Simulation summary

NiCoFe₂(110) surface (Pmmm, no. 47), t_film = 6.1 Å / LDA / magnetization M: 1.88 μB/atom
InAlFe₆C₂ (Fm-3m, no. 225) / r2SCAN / magnetization M: 1.23 μB/atom
AlNiNa₂F₇ (Imma, no. 74) / HSE06 / magnetization M: 0.18 μB/atom; vs observed: saturation moment per atom = 0.00755 μB (spontaneous moment, extrapolated to 0 K, magnetisation)
VNbO4 (I41md), (110) surface, 9.4 Å film / HSE06 / magnetization M: 0.33 μB/atom
rhombohedral chromic chloride / vdW-DF-cx / magnetization M: 0.75 μB/atom; vs observed: saturation moment per atom = 0.72 μB (in a saturating field, magnetometry)
PdRuSi (P-62m) / vdW-DF-C09 / magnetization M: 0.03 μB/atom
NiCoMn₂(110) surface (P4/mmm, no. 123), t_film = 8.1 Å / PBEsol / magnetization M: 2.07 μB/atom
L12 Fe₃Al(111) surface, t_film = 10.4 Å / PBE / magnetization M: 1.65 μB/atom
Ni₂PtFe(110) surface (Imma, no. 74), t_film = 8.5 Å / BLYP / magnetization M: 1.17 μB/atom
ramsdellite manganese(IV) oxide(100) surface (Pnma, no. 62), t_film = 4.5 Å / PBE+U (remark: not the ground state) / magnetization M: 1.00 μB/atom
MnCoAl2 (P4/mmm) / r2SCAN / magnetization M: 0.59 μB/atom
Al₂CuCoRu₂(100) surface (Cmmm, no. 65), t_film = 4.1 Å / PBE / magnetization M: 0.48 μB/atom
Co₃Fe(001) surface (P2/m, no. 10), t_film = 8.1 Å / PBE / magnetization M: 1.88 μB/atom
Cu₄Co (C2/m, no. 12) / PBEsol / magnetization M: 0.28 μB/atom
VCuOTe(100) surface (P4/nmm, no. 129), t_film = 7.2 Å / PBEsol / magnetization M: 0.31 μB/atom
Mn₇VC₂ (P4/mmm, no. 123) / LDA (remark: doubtful) / magnetization M: 0.02 μB/atom
cobalt metal (Im-3m, no. 229) / PBEsol / magnetization M: 1.71 μB/atom; vs observed: saturation moment per atom = 1.41 μB (bcc)
NiCu, (11-20) film, about 7 Å thick ({110} on the underlying cubic axes), with Pt for the outermost Cu / LDA / magnetization M: 0.33 μB/atom
FeNi, (001)-cut slab, ~9 Å thick ({10-10} of the parent hexagonal lattice), outermost Fe replaced by Ru / PBEsol / magnetization M: 1.12 μB/atom
Cu3Au-type Ni₃Pt(111) surface, t_film = 8.3 Å / PBEsol / magnetization M: 0.63 μB/atom
CoAl (R-3m), (10-10) surface, 4.7 Å film / PBE / magnetization M: 0.45 μB/atom
CrLaGe₃ (P6₃/mmc, no. 194) / PBEsol / magnetization M: 0.25 μB/atom; vs observed: saturation moment per atom = 0.25 μB (hexagonal)
PtCo(001) surface (C2/m, no. 12), t_film = 17.7 Å / PBEsol / magnetization M: 1.13 μB/atom
CrMnGe₂(110) surface (Fm-3m, no. 225), t_film = 6.2 Å / LDA / magnetization M: 0.90 μB/atom